First-principles data

Task: estimate the HSE06@PBE result for zirconium oxide sulfide (ZrOS) [F-43m].
Answer: calculated band-gap energy 2.68 eV

Task: estimate the GGA-PBEsol result for 4H-zinc monosulfide.
Answer: length of lattice vector a 3.785 Å, length of lattice vector c 12.39 Å, density 4.210 g/cm3, mean nearest-neighbour distance 2.319 Å, shortest S–neighbor distance in the first coordination shell 2.318 Å and first-shell S bond distance (max.) 2.324 Å
When ZnS (P63mc) is measured, a = 3.81, c = 12.45 Å (4H). When ZnS (phase not stated) is measured, the density is 4100 kg/m³, or 4.1 g/cm³ (Ag-activated scintillator).

Task: estimate the WC result for Fe2Mn [P-3m1] (+1.5% (0001) biaxial strain).
Answer: magnetization M 1.70 μB/atom

Task: estimate the GGA-PBEsol result for CdZnSn2O6 [R3] (+1% biaxial strain in the (0001) plane).
Answer: m_e* 0.15 m0

Task: estimate the rVV10 result for ω-titanium (remark: without LO-TO splitting).
Answer: highest-frequency Γ mode without LO–TO splitting 220 cm⁻¹

Task: estimate the HSE result for ordered Sc0.25In0.25Al0.5N [P3m1].
Answer: calculated direct band gap 2.717 eV

Q: What does GGA-PBEsol give for diiron trioxide (Fe2O3) [R-3c]?
A: The volume is 8.4 Å³/atom.
In experiments on Fe2O3 (C2/c), the volume is 10.07 Å³/atom (293 K, diffraction).

Task: estimate the optB88-vdW result for InAgI4 [R-3m].
Answer: heat of formation -0.68 eV atom⁻¹

Task: estimate the SevenNet-0 (machine-learned potential) result for PtIrGeSi [Pmn2_1].
Answer: heat of formation -0.59 eV atom⁻¹

Q: What does PET-MAD-S 1.6 (machine-learned potential) give for Sr2ZrCAs4 [C2/m]?
A: The heat of formation is -0.20 eV atom⁻¹.

Q: What does GGA-PBEsol give for ordered Sc0.25Ga0.25Al0.5N [Pm]?
A: The shortest Al–neighbor distance in the first coordination shell is 1.879 Å and the first-shell Al bond distance (max.) is 1.943 Å.

Task: estimate the GGA-PBEsol result for Ge5Se2Te3 [R-3m] (at 2 GPa).
Answer: calculated band-gap energy 0.00 eV

Task: estimate the GGA-PBEsol result for NiIrSi2 [Pm].
Answer: avg. NN distance at the Ir site (10 neighbors) 2.584 Å

Q: What does PBE+D3(BJ) give for monoclinic indium(II) selenide (+1.5% (010) biaxial strain)?
A: The volume is 26.4 Å³/atom.

Task: estimate the rVV10 result for Al2YB3N6 [P-6m2].
Answer: volume 12.2 Å³/atom

Task: estimate the GGA-PBEsol result for FeCuOSe [P3m1] (remark: not the ground state).
Answer: D(E) averaged from about 0.2 eV below to about 0.2 eV above E_F 0.637 states/eV per atom, average electron speed at the Fermi level 2.251 10⁵ m/s, spin polarisation near the Fermi level -52.66 % and highest spin moment of any atom 3.614 μB